## Ge2N2O in Cmc21, -0.8% biaxial strain in the (001) plane
HSE06@PBE results
calculated band gap: 4.35 eV

## Sr2HfMnO6 in #123, starting from the P4/mmm structure
DFT-LDA results
remark: not the ground state
calculated band gap: 0.00 eV

## MoSSe, nanosheet, both in-plane lattice constants changed by +1%
HSE06@PBE results
calculated band gap: 1.85 eV

## GeSi3 in R3m
GW (G0W0 from PBEsol) results
calculated band gap: 1.01 eV

## cubic ZrO2 in #225
HSE06@PBE results
calculated band gap: 5.33 eV
expt.: band gap = 5.8 eV (cubic fluorite, indirect)

## ScNi2 in #227, -1% biaxial strain parallel to (001)
GGA-PBEsol results
calculated band gap: 0.00 eV

## Cu2PbO2 in #15
vdW-DF2 results
calculated band gap: 0.95 eV
expt.: band gap = 1.7 eV (powder, optical measurement)

## InGa2AlSb4 in P1, P1 order with 56% unlike pairs
GGA-PBEsol results
calculated band gap: 0.00 eV